Simulation summary

tetragonal ordered Ta0.5Nb0.5Se4 (space group P422) by PBEsol => minimum optical phonon frequency ω_min at the Γ point (imaginary modes negative) 94.16 cm⁻¹
rhombohedral lithium platinum oxide (Li8PtO6) (space group R-3), pressurized to 2.5 GPa by PBEsol => minimum optical phonon frequency ω_min at the Γ point (imaginary modes negative) 201.0 cm⁻¹, average high-frequency dielectric constant 3.980, directionally averaged long-wavelength refractive index 1.995, birefringence Δn (ne − no) 0.042
tausonite (SrTiO3), (001)-plane biaxial strain: +2% by LDA => minimum optical phonon frequency ω_min at the Γ point (imaginary modes negative) -159.3 cm⁻¹, average high-frequency dielectric constant 6.414 [experimental value: unstrained SrTiO3 (cubic perovskite, Pm-3m): electronic permittivity 5.1 (single crystal, ellipsometry)]
monoclinic Pd2PSb2Br (space group P21) by PET-OMat-S (machine-learned potential) => minimum optical phonon frequency ω_min at the Γ point (imaginary modes negative) 43.97 cm⁻¹
tetragonal ordered Nb0.5Ta0.5W (space group P4/mmm) by SevenNet-0 (machine-learned potential) => minimum optical phonon frequency ω_min at the Γ point (imaginary modes negative) 55.78 cm⁻¹
1T-VSe2, constrained to the PtSe2 lattice by PBE+D3(BJ) => minimum optical phonon frequency ω_min at the Γ point (imaginary modes negative) 112.6 cm⁻¹
γ-CuCl, (110)-plane biaxial strain: -1.5% by PBE+D3(BJ) => minimum optical phonon frequency ω_min at the Γ point (imaginary modes negative) 161.1 cm⁻¹
monoclinic nickel tin antimonide (Ni3Sn2Sb2) (space group Cm) by MACE-MPA-0 (machine-learned potential) => minimum optical phonon frequency ω_min at the Γ point (imaginary modes negative) 84.81 cm⁻¹
C-type Lu2Si2O7 by r²SCAN => minimum optical phonon frequency ω_min at the Γ point (imaginary modes negative) 90.85 cm⁻¹
monoclinic ordered Ge0.125Si0.875 (space group Pm) by GFN1-xTB (tight binding) => minimum optical phonon frequency ω_min at the Γ point (imaginary modes negative) 73.96 cm⁻¹
orthorhombic barium silver zirconium telluride (BaAg2ZrTe4) (space group Cmm2), pressurized to 4 GPa by MACE-MPA-0 (machine-learned potential) (remark: doubtful: it relaxed to a cell whose proportions differ from the given one's by over 8%) => minimum optical phonon frequency ω_min at the Γ point (imaginary modes negative) 30.17 cm⁻¹
CrBr2 (space group C2/m), at 1.5 GPa by LDA (remark: not the ground state; doubtful: it relaxed to a cell whose proportions differ from the given one's by over 8%) => minimum optical phonon frequency ω_min at the Γ point (imaginary modes negative) 83.04 cm⁻¹
tetragonal ordered AlP0.8Sb0.2 (space group I-4) by GFN1-xTB (tight binding) => minimum optical phonon frequency ω_min at the Γ point (imaginary modes negative) 91.39 cm⁻¹
monoclinic Ga4P2AsSb (space group Cm) by PET-MAD-S 1.6 (machine-learned potential) => minimum optical phonon frequency ω_min at the Γ point (imaginary modes negative) 60.50 cm⁻¹
cubic intermetallic LiInPtSn (space group F-43m) by PET-MAD-S 1.6 (machine-learned potential) => minimum optical phonon frequency ω_min at the Γ point (imaginary modes negative) 88.45 cm⁻¹
trigonal MnAs2O6 (space group P-31m) by PBE => minimum optical phonon frequency ω_min at the Γ point (imaginary modes negative) 143.4 cm⁻¹
tetragonal lead germanide (PbGe3) (space group P-4m2) by SevenNet-l3i5 (machine-learned potential) => minimum optical phonon frequency ω_min at the Γ point (imaginary modes negative) 51.84 cm⁻¹
cubic calcium chloride (CaCl2) (space group Fm-3m) by r2SCAN+rVV10 => minimum optical phonon frequency ω_min at the Γ point (imaginary modes negative) 165.2 cm⁻¹
orthorhombic GaBPSb (space group Pmm2) by PET-OMAD-S (machine-learned potential) (remark: doubtful: it relaxed to a cell whose proportions differ from the given one's by over 8%) => minimum optical phonon frequency ω_min at the Γ point (imaginary modes negative) 103.5 cm⁻¹
tetragonal silver aluminum gallium sulfide (Ag2AlGaS4) (space group I-4) by LDA => minimum optical phonon frequency ω_min at the Γ point (imaginary modes negative) 35.51 cm⁻¹
cubic intermetallic Ru2Cu (space group Fm-3m) by PET-OMat-S (machine-learned potential) => minimum optical phonon frequency ω_min at the Γ point (imaginary modes negative) 108.9 cm⁻¹
Zn3SSe2 (space group I-4m2), -3% uniaxial strain along [001] by r²SCAN => minimum optical phonon frequency ω_min at the Γ point (imaginary modes negative) 68.08 cm⁻¹
h-ScN by LDA => minimum optical phonon frequency ω_min at the Γ point (imaginary modes negative) 251.7 cm⁻¹
cubic lanthanum boride (LaB6) (space group Pm-3m) by PET-OMAD-S (machine-learned potential) => minimum optical phonon frequency ω_min at the Γ point (imaginary modes negative) -348.4 cm⁻¹